Simulation summary

[PBEsol] corundum-type In2O3 [R-3c], -1.5% uniaxial strain along [0001]: volume = 12.6 Å³/atom [lab value: unstrained In2O3 (R-3c): volume = 12.61 Å³/atom (diffraction)]
[PBEsol] YInGa2O6 [R3]: theoretical smallest direct gap = 2.604 eV
[PBEsol] NiRhCo2 [P3m1]: mean Fermi velocity = 2.793 10⁵ m/s, spin polarisation near the Fermi level = -34.03 %, largest spin moment on one atom = 1.715 μB, Drude plasma energy (mean over directions) = 5.763 eV, Drude plasma energy (in the basal plane) = 6.309 eV, Drude plasma energy (along c) = 4.474 eV
[PBEsol] CsBa [C2/m], +1% uniaxial strain along [010]: longest distance from Cs to its first shell of neighbours = 5.189 Å, mean transverse strain = -0.302 %